First-principles data

At the LDA+U level, CoZnO3 in R-3 (+1% uniaxial strain along [0001]) shows a magnetization M of 0.20 μ_B/atom.
According to DFT-r2SCAN, Fe4GeO8 in P-1 has a magnetization M of 0.00 μ_B/atom.
At the DFT-PBEsol level, CuTaCo2 in P4/mmm (on the lattice of TiTaCo2) shows a magnetization M of 0.00 μ_B/atom.
In the lab, Co0.75Mn0.25 (alloy, Fm-3m) shows a saturation moment per atom of 0.5 μB (magnetisation). At the DFT-PBEsol level, MnCo3 in P6_3/mmc (remark: doubtful: the run may have ended in a false, metastable or unconverged electronic or spin state) shows a magnetization M of 0.50 μ_B/atom.
According to DFT-PBE, Ba2Fe3As4 in Ibam has a magnetization M of 0.00 μ_B/atom.
At the DFT-PBEsol level, FePdB2 in Amm2 shows a magnetization M of 0.33 μ_B/atom.
At the DFT-PBEsol level, a sheet of VSSe shows a magnetization M of 0.12 μ_B/atom.
At the DFT-PBEsol level, L12 Fe3Ga (spins alternating (111) planes) shows a magnetization M of 0.00 μ_B/atom.